Computed values

Y2Sc2InN5 (yttrium scandium indium nitride) (space group C2) / DFT-r2SCAN / volume per atom 13.0 Å3/atom
Nb2CoRuAl intermetallic (space group C2/c) / PET-OMat-S (machine-learned potential) / volume per atom 15.6 Å3/atom
Pt2Co3Rh5Ni6 intermetallic (space group Fmm2) / DFT-PBEsol / volume per atom 12.2 Å3/atom
SrSiSO2 (space group P4/mmm) / DFT-PBEsol / volume per atom 13.1 Å3/atom
KBH4 (space group P42/nmc) / DFT-r2SCAN / volume per atom 12.0 Å3/atom; vs observed: volume 12.01 Å³/atom (diffraction)
V3Ni2 intermetallic (space group I4/mmm) / MEAM (force field) / volume per atom 12.6 Å3/atom
NaYTl2Cl6 (sodium yttrium thallium chloride) (space group R-3) / PET-OMat-S (machine-learned potential) / volume per atom 30.8 Å3/atom
Ba2SrV2O8 (barium strontium vanadium oxide) (space group R-3m) / DFT-HSE06 / volume per atom 15.5 Å3/atom